First-principles data

Within r2SCAN, TaTl₃S₄ (I4̄3m) is found to have a lattice constant a of 7.746 Å. In experiments on it, a = 7.67 Å (diffraction).

Within MS2, D023 ZrAl3 (I4/mmm) is found to have an energy of formation of -0.51 eV/atom. As measured, it has a formation enthalpy of -206 kJ/mol (at 298 K, by solution calorimetry).

CrAs (Pnma) was studied in PBE+D3, where its bulk modulus equals 103 GPa.

InSb₂S₄Cl (C2/m) (on the r2SCAN+rVV10 structure) was studied in G0W0 from PBE, where its calculated least direct gap equals 2.26 eV. Experimentally, it has a band gap of 1.8 eV (UV-vis diffuse reflectance).